Simulation summary

We ran PET-MAD-S 1.6 (machine-learned potential) on LaZnHfAs3 (space group P21/m) and found that its lowest zone-center optical phonon frequency (negative if imaginary) is 45.54 cm^-1.
Experimentally, YS (Fm-3m) has a volume of 20.65 Å³/atom (diffraction). We ran r2SCAN on YS (space group F-43m, no. 216) and found that its V/N is 28.5 Å³/atom.